Simulation summary

Q: What does SevenNet-0+D3(BJ) (machine-learned potential) give for Si6H16O4P2 [P-1] (remark: doubtful: it relaxed to a cell whose proportions differ from the given one's by over 8%)?
A: The energy of formation is -0.5 eV per atom.

Task: estimate the HSE06 hybrid DFT result for Y2Ni3SnGe4 [P-4m2].
Answer: energy of formation -0.6 eV per atom

Task: estimate the DFT (PBEsol) result for AgCuSe₂ [P2₁/c, no. 14].
Answer: energy of formation -0.1 eV per atom

Q: What does DFT (PBEsol) give for LaPbHfAs3 [P21/m]?
A: The energy of formation is -0.8 eV per atom.

Task: estimate the r²SCAN+rVV10 result for PtMo₂Te₃Se₃ [R3, no. 146].
Answer: energy of formation -0.2 eV per atom

Q: What does MACE-MPA-0 (machine-learned potential) give for Pb2ZrO6 [P-3m1]?
A: The energy of formation is -1.7 eV per atom.

Q: What does HSE06 hybrid DFT give for Ni₂RuTaO₆ [R3, no. 146] (remark: doubtful: it includes the strain energy of another functional's geometry)?
A: The energy of formation is -1.8 eV per atom.

Task: estimate the vdW-DF2 result for CuAu-ordered copper indium disulfide.
Answer: energy of formation -0.7 eV per atom
As measured, CuInS2 (I-42d) has a formation enthalpy of -222 kJ/mol (give or take 0.034, from 902 to 1,110 K, by Knudsen-cell mass spectrometry).

Q: What does DFT (PBEsol) give for In₂AlP₂As [P3m1, no. 156]?
A: The energy of formation is -0.3 eV per atom.

Task: estimate the RPA@r²SCAN result for Ni₂SnSb [P6̄m2, no. 187].
Answer: energy of formation -0.3 eV per atom

Task: estimate the r2SCAN meta-GGA result for UFe₂In [Fm3̄m, no. 225] (remark: doubtful).
Answer: energy of formation 0.2 eV per atom

Task: estimate the PET-OMAD-S (machine-learned potential) result for Mg₃Zr₂TaZn₃Sn₃ [P1̄, no. 2] (P-1 order with 56% unlike pairs).
Answer: energy of formation -0.2 eV per atom

Q: What does TM give for Al₂Ge₃ [Fmmm, no. 69] (remark: doubtful: it includes the strain energy of another functional's geometry)?
A: The energy of formation is 0.1 eV per atom.

Q: What does r2SCAN meta-GGA give for NbWAl₆ [Cmmm, no. 65]?
A: The energy of formation is -0.3 eV per atom.

Task: estimate the SCAN result for Ca₂MnBr₆ [R3̄, no. 148] (remark: doubtful: it includes the strain energy of another functional's geometry).
Answer: energy of formation -2.0 eV per atom

Task: estimate the DFT (PBEsol) result for In₂Al₅P₅N₂ [R3m, no. 160].
Answer: energy of formation -0.4 eV per atom